DFT results

With PET-MAD-S 1.6 (machine-learned potential), we obtain for Sn (space group Imma) a volume of 27 Å³/atom. In the lab, Sn (I41/amd) shows a volume of 27.06 Å³/atom (298 K, diffraction). Calculations on BiNaTe₂ (space group P3m1) (in the CuBiTe₂ lattice) with PW91 yield a calculated smallest direct gap of 0.415 eV. Calculations on NbWS₂Te₂ (space group P6̄m2) with PBE+D3(BJ) yield a density of states within about 0.2 eV of the Fermi level of 0.666 states/eV per atom. Calculations on Zn₄CuMn₃ (space group Cmmm) with DFT-LDA yield a density of states within about 0.2 eV of the Fermi level of 0.726 states/eV per atom, a spin polarisation near the Fermi level of -41.21 % and a largest spin moment on one atom of 2.635 μB. Calculations on LuLaO₃ (space group P3m1) ((0001) biaxial strain, ε = +0.8%) with DFT (PBEsol) yield a strain normal to the (0001) plane of -0.917 %. Calculations on Cs2K2Co2O5 (space group P21/c) with PBE+U yield a volume of 21 Å³/atom. With DFT (r2SCAN), we obtain for MnSbO₃ (space group C2/m) a largest spin moment on one atom of 3.900 μB. With PET-OMAD-S (machine-learned potential), we obtain for YScInN3 (space group Imm2) (-2.4% biaxial strain in the (001) plane) a volume of 12 Å³/atom.